| formula | space group | case | observed | method | V/N [Å^3/atom] |
|---|---|---|---|---|---|
| LaYO3 | R-3 | at 9 GPa | - | WC | 15 |
| Pd$_{7}$Ge | Fm$\bar{3}$m, cubic | -1.2% biaxial strain in the (001) plane | - | optPBE-vdW | 15 |
| NaScTi2O6 | R3 | - | - | SevenNet-l3i5+D3(BJ) (machine-learned potential) | 11 |
| SnIn$_{2}$Au$_{6}$ | C2/m, monoclinic | - | - | DFT (PBEsol) | 19 |
| Ag$_{2}$CaS$_{2}$ | P$\bar{3}$m1, trigonal | at 20 GPa | - | HSE06 hybrid DFT | 17 |
| AgBaN | C2/c, monoclinic | -1.2% uniaxial strain along [010] | - | r2SCAN meta-GGA | 23 |
| Ag$_{2}$Pd$_{5}$Mg | I4/mmm, tetragonal | - | - | DFT (PBEsol) | 15 |
| PtCo | P4/nmm, tetragonal | - | PtCo (P4/mmm): volume 13.34 Å³/atom (diffraction) | DFT-LDA | 13 |
| beta-plutonium sesquioxide | - | - | volume 15.10 Å³/atom (diffraction) | MACE-MPA-0 (machine-learned potential) | 15 |
| Ir$_{3}$Sc$_{4}$ | R$\bar{3}$m, rhombohedral | -0.5% uniaxial strain along [11-20] | - | r2SCAN meta-GGA | 19 |
| Au$_{2}$InSb | P2$_{1}$/m, monoclinic | P21/m order with 40% unlike pairs | - | DFT (PBEsol) | 21 |
| ZrTiSe4 | P2/m | -2% uniaxial strain along [010] | unstrained ZrTiSe4 (P2/m): volume 23.13 Å³/atom (diffraction) | r2SCAN+D3(BJ) | 23 |